hexagonal WMo$_{3}$N$_{4}$ in P$\bar{6}$m2, No. 187 | PBE | density of states within about 0.2 eV of the Fermi level 0.369 states/eV per atom
tetragonal HfGeO$_{4}$ in P$\bar{4}$m2, No. 115 | PBE | volume 10.9 Å³/atom; vs lab value: HfGeO4 (I41/a): volume = 10.34 Å³/atom (diffraction)
elpasolite (K$_{2}$NaAlF$_{6}$) | PBE | static dielectric constant 7.3
orthorhombic BaSrZrTiO$_{6}$ in Pmmm, No. 47 | rigid-ion Morse (force field) | volume 13.5 Å³/atom
monoclinic Li$_{3}$Hg$_{2}$SbO$_{6}$ in C2/m, No. 12 | LDA | hole mass (harmonic mean over directions) 1.189 m_e
Pb2SnTiO6 in P4/mmm, at 6 GPa | PBEsol | lattice constant a 3.967 Å | lattice constant c 7.886 Å | density 9.058 g/cm³ | mean distance to the nearest neighbour 2.110 Å | shortest distance from Sn to its first shell of neighbours 1.983 Å | longest distance from Sn to its first shell of neighbours 2.043 Å
half-Heusler HfNiSi | PBEsol | hole mass (harmonic mean over directions) 0.707 m_e | shear modulus (Hill average) 95.03 GPa | Young's modulus (Hill average) 239.9 GPa | elastic constant C11 295.6 GPa | elastic constant C12 104.4 GPa
γ-Sn$_{3}$N$_{4}$ | r²SCAN+D3(BJ)+SOC | formation energy 0.01 eV/atom
CsCl-type MnHg in Pm-3m | PBE (remark: not the ground state; without LO-TO splitting) | highest zone-center phonon frequency 141 cm-1
willemite-II Si$_{3}$N$_{4}$ | AM05 (remark: doubtful: it includes the strain energy of another functional's geometry) | energy relative to the P63/m structure 89.53 meV/atom
tetragonal NbMoC in P4/nmm, No. 129 | LDA | density of states within about 0.2 eV of the Fermi level 0.520 states/eV per atom
SrBaF4 in P4/mmm | PBE (remark: without LO-TO splitting) | highest zone-center phonon frequency 325 cm-1
tetragonal Pd$_{4}$SiGe$_{3}$ in I4mm, No. 107, [100] axis strained uniaxially by -1.6% | PBE | density of states within about 0.2 eV of the Fermi level 0.269 states/eV per atom | energy relative to the unstrained cell 2.400 meV/atom | uniaxial stress, positive in tension -3.063 GPa
monoclinic Al$_{4}$NPAs$_{2}$ in Cm, No. 8 | MACE-MPA-0 (machine-learned potential) | formation energy -0.56 eV/atom
orthorhombic Y$_{3}$TaO$_{7}$ in Cmme, No. 67 | PBEsol | volume 12.7 Å³/atom; vs lab value: Y3TaO7 (C2221): volume = 13.17 Å³/atom (diffraction)
rhombohedral ScBN$_{2}$ in R3, No. 146 | PBE+D3(BJ) | mean electron effective mass 0.42 m_e
tetragonal SrHfZn$_{2}$ in P4/mmm, No. 123, [001] axis strained uniaxially by -1% | PBE | density of states within about 0.2 eV of the Fermi level 0.635 states/eV per atom | energy relative to the unstrained cell 0.476 meV/atom | uniaxial stress, positive in tension -0.547 GPa
monoclinic TiPt$_{2}$NiSi$_{4}$ in Pm, No. 6 | PET-OMat-S (machine-learned potential) | lowest optical phonon at the zone centre (negative if imaginary) 75.00 cm⁻¹
trigonal Mo$_{2}$WS$_{5}$Se in P3m1, No. 156 | PBE+D3(BJ) | formation energy -0.94 eV/atom
tetragonal Sr$_{2}$HfZrO$_{6}$ in I4/m, No. 87, biaxially strained by -3% in the (110) plane, cell otherwise fixed | HSE06 | calculated smallest direct gap 5.592 eV
HfTiSi4 in F222 | PET-OMat-S (machine-learned potential) | bulk modulus 134 GPa
hexagonal InPbSi in P6$_{3}$/mmc, No. 194 | SCAN | volume 24.3 Å³/atom
tetragonal KWN$_{2}$F in P4/mmm, No. 123, keeping the RbWN$_{2}$F lattice | rSCAN | density of states within about 0.2 eV of the Fermi level 0.354 states/eV per atom
orthorhombic ZrGeTe$_{4}$ in Cmc2$_{1}$, No. 36 | r²SCAN+D3(BJ) | volume 29.8 Å³/atom; vs lab value: volume = 29.04 Å³/atom (150 K, diffraction)